Simulation summary

GaIn2N3 (11-20) (P-3m1), t_film = 9.6 Å | PBEsol (remark: doubtful: the cells may differ in a second way, such as a distortion that only some of them made, so their differences needn't come from the stated change) | surface energy γ: 1.45 J m⁻²
Ni14MoV (Imm2) | WC | N(E) within ~0.4 eV of EF: 1.519 states/eV per atom
CdPbSe2 (10-10) (P63mc), t_film = 7.3 Å | rev-vdW-DF2 | electron affinity (EA): 4.10 eV
Ba2Au7Sn (P-4m2) | r2SCAN | unit-cell edge length a: 4.588 Å | cell parameter along the c axis: 11.80 Å
BaSr4Nb4O15 (P3m1) | HSE06 | theoretical energy band gap: 4.20 eV
Hf10In3Sb3 (P-62m), Zn substituting for In, 1 in 6 | r2SCAN | N(E) within ~0.4 eV of EF: 0.559 states/eV per atom
ZnSr2PAs, (100) slab, thickness t ≈ 14 Å (ordered-cell indices), N substitution at the outermost P sites | EV93 | ionization potential: 2.28 eV
Mn12Ge2SnSi (Fm-3) | r2SCAN | N(E) within ~0.4 eV of EF: 0.638 states/eV per atom | spin polarisation of the electronic states near the Fermi level: -55.62 % | maximum local spin moment: 3.739 μ_B
Mo2AsP (P-6m2), W replacing Mo, 1-in-18 replacement | r2SCAN | energy of substitution: 0.62 eV
Ni3Ga2Al (P4/mmm) | PBEsol | volume per atom: 11.8 Å³/atom
Bi5Sn2Ba4 (P2/m) | HSE06 | N(E) within ~0.4 eV of EF: 0.379 states/eV per atom
MgCuAs (P3m1), neutral Cu vacancy (7-fold site), 54-atom cell | r2SCAN+rVV10 (remark: doubtful: the average over energy may be far from the value at the Fermi level itself, and can even change the other way) | N(E) within ~0.4 eV of EF: 0.071 states/eV per atom
Sn2PtS2Se4 (P3m1), As substituting for S (next to 3 Pt), 1 in 8 | r2SCAN+rVV10 | unit-cell edge length a: 3.751 Å | cell parameter along the c axis: 17.28 Å | ⟨d⟩ from the doped site to its 3 NNs: 2.500 Å | lattice volume change on a per-atom basis: -0.579 %
TaScMgO5 (Amm2), F replacing O (site 2 of 6), 1-in-30 replacement | r2SCAN+rVV10 (remark: doubtful: it includes the strain energy of another functional's geometry) | energy of substitution: 1.86 eV
CoIr6Ru5 (Immm) | PBEsol | bulk modulus B: 350 GPa
NpSi3 (P4/mmm), Ta replacing Np, 1-in-8 replacement | LDA | N(E) within ~0.4 eV of EF: 1.124 states/eV per atom | spin polarisation of the electronic states near the Fermi level: 8.86 % | cell spin magnetic moment: 2.603 μ_B | maximum local spin moment: 2.227 μ_B
Co8NbTa2Ti (Pmm2), neutral vacancy on the Ta sublattice (next to 12 Co, 2 Nb and 2 Ta), 24 atoms per supercell, pure elements as reference | SevenNet-l3i5 (machine-learned potential) | defect formation enthalpy ΔHf: 2.50 eV
ScInN2 (C2/c), neutral Li interstitial, 32-atom cell, from the pure elements | r2SCAN-L (remark: doubtful: it includes the strain energy of another functional's geometry) | defect formation enthalpy ΔHf: 3.30 eV
NiC2N2S2 (C2/m), Ga substituting for Ni, 1 in 4 | HSE06 | theoretical largest eigenvalue gap in the neighborhood of the Fermi level: 2.019 eV | theoretical HOMO-LUMO gap: 0.000 eV | cell spin magnetic moment: 5 μ_B | maximum local spin moment: 1.411 μ_B; vs expt.: undoped NiC2N2S2 (C2/m): band gap 2.5 eV (powder, diffuse reflectance)
Zr3TiMoC5 (Cm), neutral Mo-on-Zr antisite (site 1 of 3), 30-atom cell | rev-vdW-DF2 | N(E) within ~0.4 eV of EF: 0.294 states/eV per atom
Cs2Pt3Se4 (Fmmm), P substituting for Se, 1 in 16 | r2SCAN+D3(BJ) | energy of substitution: 0.95 eV
Y2TeS (11-20) (P63/mmc), t_film = 4.0 Å | vdW-DF2 (remark: doubtful: it includes the strain energy of another functional's geometry) | surface energy γ: 0.71 J m⁻²
Ta2NbP (Cmcm) | r2SCAN+SOC | N(E) within ~0.2 eV of EF: 0.424 states/eV per atom
PtHf2Se4Te2 (Cm), two-dimensional (2D) nanosheet, N = 2 layers | rVV10 (remark: doubtful) | ionization potential: 4.92 eV